[MS-PBEl] monoclinic Sn3Cd2S5 in C2/m (remark: doubtful: the gap is so narrow that the bands may be inverted): hole mass (harmonic mean over directions) = 0.200 m_e
[r²SCAN] kesterite-type copper zinc germanium sulfide: lattice constant a = 5.309 Å, lattice constant c = 10.52 Å [measured: a = 5.342, c = 10.51 Å (X-ray diffraction)]
[r²SCAN] monoclinic Tl2PbZrSe4 in C2/c, Hf_Zr center, 1 in every 4 substituted: lattice constant a = 16.05 Å, lattice constant b = 8.550 Å, lattice constant c = 7.087 Å, mean distance from the doped site to its 6 nearest neighbours = 2.698 Å, change in volume per atom = -0.169 %
[HISS] monoclinic Ca2Pt2In(010) surface in C2/c, thickness t = 11.3 Å: work function = 3.40 eV
[r2SCAN+D3(BJ)] tetragonal Ti2NbZn in P4/mmm: density of states within about 0.4 eV of the Fermi level = 0.941 states/eV per atom
[GGA-PBEsol] cubic TiCoNiZn in F-43m, neutral Ti_Co center, 32-atom cell, chemical potentials of the pure elements: formation energy = 1.29 eV
[GGA-PBEsol] tetragonal YCo2P2 in P4/nmm, Ru_Co center (4-fold site), 1 in every 16 substituted (remark: doubtful): net spin moment of the cell = 1.28 μB
[EAM (force field)] orthorhombic Ti2TaMoPt4Al8 in Fmm2: highest zone-centre vibration of the computed cell = 316.4 cm⁻¹, energy of mixing from TiMoPt2Al4 and TiTaPt2Al4 in the Pmm2 structure = -2.043 meV/atom
[r²SCAN] tetragonal Pt5Pd in P4/mmm, neutral B_i center, 24-atom host supercell, Pt-rich regime: formation energy = -0.50 eV
[HISS] cubic HfMnIrRh(110) surface in F-43m, thickness t = 8.9 Å (remark: doubtful: it includes the strain energy of another functional's geometry): surface energy = 2.41 J/m²
[r²SCAN] monoclinic Rb2PdCl4F2 in C2/m: lattice constant a = 11.81 Å, lattice constant b = 6.801 Å, lattice constant c = 6.929 Å
[HSE06] orthorhombic Na2CdBr4 in Cmmm: calculated band gap = 4.21 eV